DFT results

Calculations on Ba<sub>3</sub>OTe<sub>2</sub> (space group P-3m1, no. 164) with r2SCAN0 yield a calculated band gap of 2.85 eV.
Calculations on MgCd<sub>2</sub>WN<sub>4</sub> (magnesium cadmium tungsten nitride) (space group I-42m, no. 121) (lattice parameters set to MgZn<sub>2</sub>WN<sub>4</sub> values) with M11 yield a calculated band gap of 8.60 eV.
With HSEsol, we obtain for OsAlO4 (space group P21/c) (remark: doubtful) a calculated band gap of 0.63 eV.
Calculations on Y<sub>3</sub>Ru<sub>2</sub>In intermetallic (space group P4/mmm, no. 123) (under biaxial strain of +1% in the (110) plane) with PBEsol+DMFT yield a calculated band gap of 0.00 eV.
With PBEsol0, we obtain for GeS2Zn (space group R3m) a calculated band gap of 2.38 eV.
Measurements on SrZn2N2 (P-3m1) find a band gap of 1.6 eV (powder). With SOGGA11-X, we obtain for SrZn<sub>2</sub>N<sub>2</sub> (strontium zinc nitride) (space group P-3m1, no. 164) a calculated band gap of 3.36 eV.
In the lab, SnS (phase not stated) at ambient pressure shows a band gap of 1.1 eV (indirect, bulk). With PBE0, we obtain for SnS (tin sulfide) (space group Cmc2<sub>1</sub>, no. 36) (pressurized to 4 GPa) a calculated band gap of 1.24 eV.
With r²SCAN, we obtain for Zn3Ga2Se6 (space group R3) (+2% uniaxial strain along [0001]) a calculated band gap of 1.70 eV.